formula  space group  case  functional  remark  electron affinity [eV]  measured
orthorhombic GeS  Pnma  sheet, 3 layers  LDA  -  3.8  GeS (Pnma): electron affinity = 4.11 eV (photoemission ionisation energy minus band gap)
α-CdSO4  -  (100) facet, thickness t = 13.2 Å  r2SCAN+D3(BJ)  -  4.6  -
HfSSe  -  neutral Hf vacancy in a sheet, 36-atom cell  PBEsol  -  6.2  -
chalcopyrite SnCdAs2  -  (110) facet, thickness t = 6.5 Å  PBE  -  4.7  SnCdAs2 (I-42d): electron affinity = 4.9 eV
HgCd4Te5  Imm2  (100) facet, thickness t = 4.6 Å  r2SCAN  -  3.3  -
3R-WS2  -  sheet, number of layers: 2  PBE0  doubtful  3.3  -
InP  -  (110) film, film thickness ~8 Å  PBE  -  4.0  -
Ruddlesden-Popper ZrBa2O4  I4/mmm  (001) facet, thickness t = 13.4 Å  HSE06@PBE  -  0.8  -